Simulation summary

Ca2Au2In3Al in Cm | r²SCAN (remark: metallic, and in good metals electrons carry most of the heat) | ratio of bulk modulus to shear modulus: 1.75 | speed of longitudinal sound waves: 3.91 km/s | shear-wave speed c_s: 2.22 km/s | average sound speed v_avg: 2.47 km/s | Debye characteristic temperature: 260 K | minimum lattice thermal conductivity: 0.58 W/mK
PrVO4 in I41/amd | GW (G₀W₀@r²SCAN) (remark: 4f levels left out) | computed E_g^dir: 5.27 eV | quasiparticle renormalization factor Z at the VBM: 0.75 | Z_CBM: 0.77 [observed: band gap 3.06 eV (optical absorption)]
ordered KMg0.5Cd0.5Sb in P-4m2, #115 | r²SCAN+rVV10 | in-plane (ab) hole effective mass: 0.31 m_e
Ni2Pt6Ga in P42/mnm, #136 | r²SCAN | density of states at the Fermi level with spin-orbit coupling: 0.69 per eV per atom
BaYF5 in P4/mmm, #123 | r²SCAN | electric field gradient V_zz at Ba: 1.92 ×10²¹ V/m² | Ba quadrupolar asymmetry parameter η_Q: 0.00 | absolute value of eQV_zz/h at the barium nucleus: 11.0 MHz | Ba NQR frequency ν_NQR (highest line): 5.48 MHz | electric field gradient V_zz at Y: 3.10 ×10²¹ V/m² | Y quadrupolar asymmetry parameter η_Q: 0.00
NdRuSi3 in I4mm, #107 | r²SCAN | 5d orbital population per Nd atom (occupied states): 2.3 | neodymium 5d band centre (filled states only, Fermi level at zero): -2.95 eV | 4d orbital population per Ru atom (occupied states): 7.6 | ruthenium 4d band centre (filled states only, Fermi level at zero): -2.81 eV | 3p orbital population per Si atom (occupied states): 2.6 | silicon 3p band centre (filled states only, Fermi level at zero): -3.66 eV
Na2AgCaBr5 in Cmc21, #36 | r²SCAN+rVV10 | E_above_hull: 47 meV atom⁻¹ | cohesive energy: 3.29 eV atom⁻¹ | density ρ: 3.77 g/cc
Sr4MnRuO8 in Cmmm | r²SCAN+U shifted to the HSE06 gap | computed absorption threshold measured from the band-gap energy: 0.07 eV | threshold energy for direct absorption of 10 per micrometer: 2.59 eV | direct optical absorption coefficient α at λ = 589 nm: 0.64 per μm | maximum theoretical PV efficiency for a 0.5-micrometer-thick absorber (direct absorption only): 22.2 %